{"formula": "BN", "sg": "P6_3/mmc, hexagonal", "case": "-1% biaxial strain in the (0001) plane", "xc": "GLLB-SC", "computed E_gap [eV]": 6.57, "expt.": "unstrained BN (hexagonal, P63/mmc): band gap 6.0 eV (direct)"}
{"formula": "ordered Bi2Te0.5Se0.5", "sg": "P-3m1, trigonal", "xc": "GGA-PBEsol", "computed E_gap [eV]": 0.00}
{"formula": "InGa5As3Bi3", "sg": "P3m1, trigonal", "xc": "DFT-LDA", "computed E_gap [eV]": 0.00}
{"formula": "CsCuBr3", "sg": "C2221", "xc": "PBE0", "computed E_gap [eV]": 1.24, "expt.": "band gap 1.8 eV (orthorhombic, face-sharing octahedral dimers, powder, 300 K, diffuse reflectance UV-Vis)"}
{"formula": "ordered Ge0.125Si0.875", "sg": "I-42m, tetragonal", "xc": "GFN1-xTB (tight binding)", "computed E_gap [eV]": 0.30}
{"formula": "GeSiN2O", "sg": "Cm, monoclinic", "case": "-0.5% biaxial strain in the (001) plane", "xc": "GGA-PBEsol", "computed E_gap [eV]": 3.61}
{"formula": "ordered In0.5Al0.5N", "sg": "P3m1, trigonal", "case": "+1.5% biaxial strain in the (0001) plane, other dimensions held", "xc": "GGA-PBE", "computed E_gap [eV]": 0.86, "expt.": "In0.5Al0.5N (alloy, wurtzite, P63mc): optical gap 2.56 eV (film, sputtered on sapphire, degenerate n-type 10^20-10^21 cm-3, Burstein-Moss shifted)"}
{"formula": "InP", "case": "-1% biaxial strain in the (001) plane", "xc": "GW (G₀W₀@PBE)", "computed E_gap [eV]": 1.05, "expt.": "unstrained InP (cubic (-43m), F-43m): band gap 1.35 eV"}
{"formula": "CuAu-ordered In0.5Ga0.5Sb", "sg": "P-4m2, tetragonal", "xc": "r2SCAN meta-GGA", "remark": "doubtful: so small a gap may close between the k-points", "computed E_gap [eV]": 0.08, "expt.": "In0.5Ga0.5Sb (alloy, F-43m): band gap 0.34 eV"}
{"formula": "Y6ZnSiN8", "sg": "Pm, monoclinic", "xc": "HSE06 hybrid DFT", "computed E_gap [eV]": 2.27}
{"formula": "SnNbS4", "sg": "P3m1", "case": "on the lattice of SnPtS4", "xc": "r2SCAN+D3(BJ)", "computed E_gap [eV]": 0.00}
{"formula": "AgMn", "sg": "Pm-3m, cubic", "xc": "r2SCAN meta-GGA", "remark": "not the ground state", "computed E_gap [eV]": 0.00}
{"formula": "CrSBr", "case": "freestanding sheet, +2.4% uniaxial strain in its plane, at right angles to a shortest lattice vector", "xc": "HSE06 hybrid DFT", "computed E_gap [eV]": 1.64}
{"formula": "ordered In0.5Ga0.5Se", "sg": "P3m1, trigonal", "case": "-1.5% uniaxial strain along [11-20]", "xc": "HSE06@PBE", "computed E_gap [eV]": 1.08}
{"formula": "high quartz (SiO2)", "case": "+2% uniaxial strain along [0001]", "xc": "r2SCAN meta-GGA", "computed E_gap [eV]": 6.23, "expt.": "unstrained SiO2 (quartz, P3121): band gap 9.0 eV (approximate)"}
{"formula": "ordered CdS0.5Te0.5", "sg": "P3m1, trigonal", "xc": "HSE06 hybrid DFT", "computed E_gap [eV]": 0.68}
{"formula": "2H-PbI2", "sg": "P-3m1", "case": "-0.75% biaxial strain in the (0001) plane", "xc": "PBE0", "computed E_gap [eV]": 3.51, "expt.": "unstrained PbI2 (hexagonal, P-3m1): band gap 2.32 eV (298 K)"}
{"formula": "ScBN2", "sg": "I4_1/amd, tetragonal", "case": "at 5 GPa", "xc": "r2SCAN meta-GGA", "computed E_gap [eV]": 0.31}
{"formula": "SnHfSrBaO6", "sg": "F-43m, cubic", "xc": "HSE06@PBE", "computed E_gap [eV]": 5.88}
{"formula": "hexagonal close-packed Mg", "case": "+2.25% uniaxial strain along [11-20], other dimensions held", "xc": "GGA-PBEsol", "computed E_gap [eV]": 0.00, "expt.": "unstrained Mg (P63/mmc): band gap 0 eV (a metal, no gap)"}
{"formula": "GeC3O8", "sg": "C2, monoclinic", "xc": "r2SCAN meta-GGA", "computed E_gap [eV]": 4.65}
{"formula": "WMoSe3Te", "sg": "P3m1", "case": "-1.6% uniaxial strain along [0001]", "xc": "DFT-LDA", "computed E_gap [eV]": 0.54}
{"formula": "NiNbSi", "sg": "F-43m, cubic", "case": "-2.25% biaxial strain in the (111) plane", "xc": "LDA (VWN)", "computed E_gap [eV]": 0.00}
{"formula": "ordered Hf0.5Zr0.5Se2", "sg": "P-4m2, tetragonal", "case": "at 2 GPa", "xc": "GGA-PBEsol", "remark": "doubtful: the gap is so narrow that the bands may be crossed or inverted", "computed E_gap [eV]": 0.14}
{"formula": "ordered W0.5Mo0.5Se2", "sg": "P-6m2, hexagonal", "xc": "DFT-LDA", "computed E_gap [eV]": 0.84, "expt.": "W0.5Mo0.5Se2 (monolayer, P63/mmc): optical gap 1.57 eV (monolayer, 300 K, photoluminescence)"}
{"formula": "Ti2MnCdO6", "sg": "R3, rhombohedral", "xc": "LDA+U", "computed E_gap [eV]": 2.43}
{"formula": "CoFe6Mn", "sg": "P4/mmm, tetragonal", "case": "-0.5% biaxial strain in the (001) plane", "xc": "GGA-PBEsol", "computed E_gap [eV]": 0.00}
{"formula": "HfSiO4", "sg": "F-43m, cubic", "case": "-2.4% biaxial strain in the (001) plane", "xc": "GW (G₀W₀@PBE)", "computed E_gap [eV]": 6.99, "expt.": "unstrained HfSiO4 (amorphous): band gap 6.0 eV"}
{"formula": "Al4CuRh", "sg": "Cmmm, orthorhombic", "case": "at 15 GPa", "xc": "r2SCAN meta-GGA", "computed E_gap [eV]": 0.00}
{"formula": "CrMo2Zr3N6", "sg": "P3m1, trigonal", "xc": "PW91", "remark": "not the ground state", "computed E_gap [eV]": 0.00}
{"formula": "NaCs2SbCl6 double perovskite", "sg": "Fm-3m, cubic", "xc": "GGA-PBEsol", "computed E_gap [eV]": 2.97}
{"formula": "AgInO", "sg": "P-42m, tetragonal", "xc": "DFT-LDA", "computed E_gap [eV]": 0.00}